Computed values

compound & symmetry & case & experiment & theory & remark & result \\
\hline
CdMnTe$_2$ & Cm, No. 8 & -0.75% biaxial strain in the (001) plane & - & CHGNet 0.3.0 (machine-learned potential) & - & E$_{strained}$ − E$_{unstrained}$ 0.335 meV atom⁻¹; mean biaxial stress (tension positive) -0.200 GPa \\
CSi2N4 & P21/m & - & - & DFT-LDA & without LO-TO splitting & ω$_{max}$(Γ) 1232 cm-1 \\
CuBi & R-3m, No. 166 & on the lattice of CuIn & - & DFT (PBE) & - & DOS near E$_F$ (about ±0.2 eV) 0.324 states/eV per atom; average electron speed at the Fermi level 13.28 10⁵ m/s \\
Sc5GaN6 & P2/m & - & - & optB88-vdW & - & orientationally averaged effective hole mass (harmonic average) 0.385 mₑ \\
Pd$_4$Al$_3$Si & R3, No. 146 & - & - & DFT (PBE) & - & E$_f$ -0.81 eV per atom \\
HfTi$_3$O$_8$ & Cm, No. 8 & -1% biaxial strain in the (100) plane & - & DFT (PBE) & - & E$_{strained}$ − E$_{unstrained}$ 2.253 meV atom⁻¹; mean biaxial stress (tension positive) -2.621 GPa \\
NiAs-type CrSb & P63/mmc & +1.2% biaxial strain in the (10-10) plane & unstrained CrSb (B8_1 (NiAs type), P63/mmc): ordered moment = 2.7 μB (for Cr, given as 2S, below Neel point, neutron diffraction) & SCAN & - & DOS near E$_F$ (about ±0.2 eV) 0.437 states/eV per atom; average electron speed at the Fermi level 4.869 10⁵ m/s; electron spin polarization in an energy window around E$_F$ 61.93 %; largest local spin magnetic moment μ$_{spin}$ 3.197 Bohr magnetons \\
diamond cubic Si & Fd-3m, No. 227 & - & volume = 20.02 Å³/atom (diffraction) & DFT (PBE) & - & volume 20.5 Å³/atom \\
NiSn$_2$O$_5$ & Cmcm, No. 63 & - & - & PBE+U & - & a-axis lattice constant 4.041 Å; b 10.38 Å; c-axis length 10.23 Å \\
BiSeCl & Pnma, No. 62 & - & - & DFT-LDA & - & calculated bandgap energy 1.48 eV \\
anatase HfO$_2$ & - & - & HfO2 (monoclinic, P21/c): smallest direct gap = 5.61 eV (powder, 300 K, diffuse reflectance) & GW (G0W0 from PBEsol) & - & calculated lowest direct band-gap energy E$_{dir}$ 6.660 eV \\
Ba$_2$TiSnO$_6$ & P4/mmm, No. 123 & -2% biaxial strain in the (110) plane & - & SCAN & doubtful & orientationally averaged effective hole mass (harmonic average) 1.159 mₑ \\
Fe$_2$PF & R-3m, No. 166 & on the lattice of Co2PF & - & DFT (PBEsol) & doubtful & total magnetic moment per atom 0.42 μ_B/atom \\
Na$_3$BS$_3$ & C2/c, No. 15 & +4.5% shear strain between [001] and [010] & - & DFT (PBEsol) & without LO-TO splitting & ω$_{max}$(Γ) 797 cm-1 \\
fluorite-type CoSi$_2$ & - & +1.5% biaxial strain in the (001) plane & - & GFN1-xTB (tight binding) & - & E$_{strained}$ − E$_{unstrained}$ 3.128 meV atom⁻¹; mean biaxial stress (tension positive) 2.400 GPa \\
BiSbSTe$_2$ & Pm, No. 6 & +2.25% biaxial strain in the (001) plane & - & DFT (PBEsol) & doubtful: the gap is so narrow that the bands may be crossed or inverted & calculated bandgap energy 0.04 eV \\
Na$_2$HgI$_4$ & I-4, No. 82 & -1% biaxial strain in the (001) plane & - & DFT (PBEsol) & - & orientationally averaged effective hole mass (harmonic average) 0.862 mₑ; E$_{strained}$ − E$_{unstrained}$ 0.181 meV atom⁻¹; mean biaxial stress (tension positive) -0.074 GPa \\
SnO2 & P3221 & - & SnO2 (P42/mnm): volume = 11.91 Å³/atom (diffraction) & PET-OMat-S (machine-learned potential) & - & volume 18.0 Å³/atom \\
MgZn$_2$O$_3$ & C2/m, No. 12 & C2/m order with 50% unlike pairs & - & MACE-MPA-0 (machine-learned potential) & - & volume 10.0 Å³/atom \\
AgZn & Pm-3m, No. 221 & on the lattice of MnZn & unstrained AgZn (phase not stated): band gap = 0 eV (metallic, no gap) & DFT-LDA & - & calculated bandgap energy 0.00 eV \\
TaVC$_2$ & R-3m, No. 166 & - & - & PET-OMat-S (machine-learned potential) & - & arithmetic mean of the Voigt and Reuss shear moduli 181.5 GPa; polycrystalline Young's modulus (Hill) 449.0 GPa; elastic tensor component C$_{11}$ 522.3 GPa; elastic tensor component C$_{12}$ 165.3 GPa; elastic tensor component C$_{13}$ 175.7 GPa; elastic tensor component C$_{33}$ 483.7 GPa \\
YScSi$_2$O$_7$ & C2, No. 5 & +3.6% biaxial strain in the (001) plane & - & DFT (r2SCAN) & - & lowest Γ-point phonon frequency excluding acoustic modes (imaginary reported as negative) 108.7 cm-1; average electronic part of the relative permittivity 3.231; long-wavelength index of refraction (isotropic average) 1.798 \\
SnCSi6 & R3m & +0.5% biaxial strain in the (0001) plane & - & PW91 & - & DOS near E$_F$ (about ±0.2 eV) 0.083 states/eV per atom \\
GeSb2STe3 & - & sheet & - & DFT (PBEsol) & doubtful & electron affinity 4.45 eV \\